DFT results

Calculations on TiMoSe3Te (P3m1) with rVV10 yield a volume per atom of 23.2 Å³ per atom.

Calculations on hexagonal ScPdGe (P-62m) with MS-PBEl yield a volume per atom of 17.1 Å³ per atom.

With MACE-MPA-0 (machine-learned potential), we obtain for Ba2SnGe (Amm2) (+0.75% biaxial strain in the (001) plane) a volume per atom of 37.1 Å³ per atom.

With DFT-r2SCAN, we obtain for orthorhombic SiGe (I212121) a volume per atom of 21.3 Å³ per atom.

Calculations on rhombohedral CdNiC2O6 (R-3) (+2% (0001) biaxial strain) with SevenNet-0 (machine-learned potential) yield a volume per atom of 10.7 Å³ per atom.

With DFT (LDA), we obtain for hexagonal Sc3Cu3SiGe2 (P-62m) a volume per atom of 15.0 Å³ per atom.

With DFT-PBEsol, we obtain for BaSrPd2P2 (P-3m1) a volume per atom of 22.5 Å³ per atom.

With DFT-r2SCAN, we obtain for monoclinic InGa3NAs3 (Pm) a volume per atom of 20.6 Å³ per atom.

With DFT-PBEsol, we obtain for Na2AgTlBr5Cl (P1) a volume per atom of 28.2 Å³ per atom.

Calculations on tetragonal HfTi2Al4 (I4/mmm) with optB88-vdW yield a volume per atom of 17.1 Å³ per atom.

Calculations on wurtzite-stannite Cu2CdSiSe4 (uniaxial [100] strain of -1%) with DFT-HSE06 yield a volume per atom of 22.7 Å³ per atom.

Calculations on rhombohedral PbB2SnO6 (R-3) (uniaxial [0001] strain of +2%) with DFT-PBEsol yield a volume per atom of 12.2 Å³ per atom.

With r2SCAN+D3(BJ), we obtain for rhombohedral In3GaSe2S2 (R3m) (uniaxial [11-20] strain of +1.5%) a volume per atom of 26.8 Å³ per atom.

With DFT-PBEsol, we obtain for monoclinic Y3Sc2GaN6 (C2/m) a volume per atom of 12.6 Å³ per atom.

With DFT-r2SCAN, we obtain for hexagonal TaCuSn (P63/mmc) a volume per atom of 16.8 Å³ per atom.

Calculations on K3Ag3As2 (R-3m) with r2SCAN+D4 yield a volume per atom of 27.2 Å³ per atom. In the lab, it shows a volume of 27.64 Å³/atom (diffraction).

With SevenNet-0+D3(BJ) (machine-learned potential), we obtain for scheelite LuNbO4 (I41/a) a volume per atom of 11.9 Å³ per atom.

Calculations on cubic ScPd4Au (F-43m) with DFT-r2SCAN yield a volume per atom of 16.6 Å³ per atom.

With DFT-PBEsol, we obtain for tetragonal Au2Cu2Sn (I4mm) a volume per atom of 16.1 Å³ per atom.

Calculations on Mo2GaC MAX phase (P63/mmc) (-1% (0001) biaxial strain) with DFT-HSE06 yield a volume per atom of 12.9 Å³ per atom.

Calculations on tetragonal MnGaGe (P4/nmm) (uniaxial [100] strain of -2.4%) with DFT-PBEsol yield a volume per atom of 14.3 Å³ per atom.

Calculations on hexagonal SrLiBi (P-6m2) with optB88-vdW yield a volume per atom of 31.2 Å³ per atom.

With PET-OMAD-S (machine-learned potential), we obtain for rhombohedral MgHfN2 (R-3m) (uniaxial [0001] strain of -0.5%) a volume per atom of 11.0 Å³ per atom.

With r2SCAN-L, we obtain for trigonal In2Al4N3Sb3 (P3m1) a volume per atom of 20.8 Å³ per atom.

With DFT-HSE06, we obtain for WRh2Cu (I4/mmm) a volume per atom of 13.5 Å³ per atom.

With PET-MAD-S 1.6 (machine-learned potential), we obtain for triclinic ScInTeS5 (P1) a volume per atom of 28.2 Å³ per atom.

Calculations on tetragonal BaPtSn2Si (I4mm) with optB86b-vdW yield a volume per atom of 24.4 Å³ per atom.

With HISS, we obtain for orthorhombic TiTe (Pnma) a volume per atom of 21.2 Å³ per atom. As measured, TiTe (P63/mmc) has a volume of 20.34 Å³/atom (diffraction).

Calculations on tetragonal CsMgTlF4 (I4mm) with WC yield a volume per atom of 17.5 Å³ per atom.

Calculations on NbPt3 (Pm-3m) with AM05 yield a volume per atom of 15.4 Å³ per atom. As measured, NbPt3 (P21/m) has a volume of 15.35 Å³/atom (diffraction).

Calculations on tetragonal KNa4CuO2Se (P4/mmm) with HSE12 yield a volume per atom of 20.7 Å³ per atom.

With rSCAN, we obtain for tetragonal TaMoGa (I4mm) a volume per atom of 16.1 Å³ per atom.